First-principles data

Calculations on Al₃Hf₂W in R3̄m (+1.5% [0001] uniaxial strain) with r2SCAN+SOC yield a DOS near EF (about ±0.2 eV) of 0.581 states/eV per atom, a strain energy of 2.929 meV atom⁻¹ and a uniaxial tensile stress (negative in compression) of 3.587 GPa.
Calculations on CaGaZnZr in F4̄3m with r2SCAN yield a DOS near EF (about ±0.2 eV) of 0.743 states/eV per atom, a mean Fermi speed of 3.604 10⁵ m/s, an intraband plasma frequency ωp (isotropic average) of 3.948 eV and a direction-averaged ρλ of 13.24 10⁻¹⁶ Ω m².
With r2SCAN+rVV10, we obtain for GeP in R3m a DOS near EF (about ±0.2 eV) of 0.020 states/eV per atom.
Calculations on AgPt₅Si in P4/mmm with r2SCAN+SOC yield a DOS near EF (about ±0.2 eV) of 0.678 states/eV per atom.
With LDA, we obtain for PdAl2 in Fm-3m a DOS near EF (about ±0.2 eV) of 0.378 states/eV per atom and a mean Fermi speed of 10.68 10⁵ m/s.
With PBEsol, we obtain for AuSn in Pnma a DOS near EF (about ±0.2 eV) of 0.419 states/eV per atom.
With HSE06, we obtain for CdO in Pm3̄m a DOS near EF (about ±0.2 eV) of 0.168 states/eV per atom and a mean Fermi speed of 1.417 10⁵ m/s.
With HSE06, we obtain for NZnZr₂ in R3̄m a DOS near EF (about ±0.2 eV) of 0.358 states/eV per atom and a mean Fermi speed of 5.141 10⁵ m/s.
Calculations on Zr2Cu2GeSiSb2 in P-4m2 with r2SCAN yield a DOS near EF (about ±0.2 eV) of 0.189 states/eV per atom.
With PBEsol+SOC, we obtain for AlCu₂Mo in P6₃/mmc a DOS near EF (about ±0.2 eV) of 0.846 states/eV per atom, a largest single-site spin moment (m_max) of 0.739 μ_B and a max. abs. orbital moment on a single atom of 0.028 μ_B.
With HISS, we obtain for HfZr2Au in P4/mmm a DOS near EF (about ±0.2 eV) of 0.481 states/eV per atom and a mean Fermi speed of 3.113 10⁵ m/s.
Calculations on BiK₂O₆Ru in Fm3̄m with PBEsol yield a DOS near EF (about ±0.2 eV) of 0.543 states/eV per atom, an electron spin polarization in an energy window around EF of 64.69 % and a largest single-site spin moment (m_max) of 0.607 μ_B.
Calculations on CdGe₂PdY in I4̄m2 with r2SCAN yield a DOS near EF (about ±0.2 eV) of 0.213 states/eV per atom.
Calculations on IrRh in P6̄m2 with mBEEF yield a DOS near EF (about ±0.2 eV) of 1.303 states/eV per atom, a mean Fermi speed of 4.548 10⁵ m/s, an intraband plasma frequency ωp (isotropic average) of 8.468 eV, an unscreened plasma energy in the basal plane of 8.111 eV, an ωp ∥ c of 9.140 eV and a direction-averaged ρλ of 4.009 10⁻¹⁶ Ω m².
With PBEsol, we obtain for BiEu₂Sb₂ in Immm (remark: doubtful) a DOS near EF (about ±0.2 eV) of 1.818 states/eV per atom.
Calculations on CNb₂Pd in R3̄m with LAK yield a DOS near EF (about ±0.2 eV) of 0.650 states/eV per atom and a mean Fermi speed of 4.319 10⁵ m/s.
With r2SCAN, we obtain for In₂PdPtTi₂Zn₂ in P4̄m2 a DOS near EF (about ±0.2 eV) of 0.458 states/eV per atom.
With LDA, we obtain for L10 FePt (at a pressure of 6 GPa) a DOS near EF (about ±0.2 eV) of 0.816 states/eV per atom, a mean Fermi speed of 4.286 10⁵ m/s, an electron spin polarization in an energy window around EF of -4.29 % and a largest single-site spin moment (m_max) of 2.654 μ_B. Measurements on FePt (P4/mmm) find an ordered moment of 2.8 μB (for Fe, by neutron diffraction, on a bulk sample).
Calculations on BaIn4Ge2Si in P4/mmm (on the lattice of BaMg4Ge2Si) with HSE06 yield a DOS near EF (about ±0.2 eV) of 0.567 states/eV per atom.
Calculations on Nb in Fddd (+1.5% biaxial strain in the (010) plane, other dimensions held) with PBEsol yield a DOS near EF (about ±0.2 eV) of 1.144 states/eV per atom, a mean Fermi speed of 5.410 10⁵ m/s, a strain energy of 9.134 meV atom⁻¹ and an average in-plane stress (tensile positive) of 5.321 GPa.
Calculations on GeRh₄SiTi₂ in Cmmm ((001) in-plane biaxial strain of +1.5%) with r2SCAN yield a DOS near EF (about ±0.2 eV) of 0.349 states/eV per atom, a strain energy of 9.236 meV atom⁻¹ and an average in-plane stress (tensile positive) of 6.962 GPa.
With TASK, we obtain for VPt2S3Se3 in P3m1 a DOS near EF (about ±0.2 eV) of 0.292 states/eV per atom, an electron spin polarization in an energy window around EF of 62.22 % and a largest single-site spin moment (m_max) of 1.857 μ_B.
With LDA, we obtain for Cu₂Si in Fm3̄m a DOS near EF (about ±0.2 eV) of 0.355 states/eV per atom, a mean Fermi speed of 10.87 10⁵ m/s, a Voigt–Reuss–Hill shear modulus of 35.98 GPa, an aggregate Young's modulus Y (VRH) of 99.54 GPa, a stiffness matrix element C11 of 173.2 GPa and a stiffness matrix element C12 of 126.7 GPa.
With r2SCAN-L, we obtain for WRu2Li in Fm-3m a DOS near EF (about ±0.2 eV) of 0.735 states/eV per atom and a mean Fermi speed of 4.032 10⁵ m/s.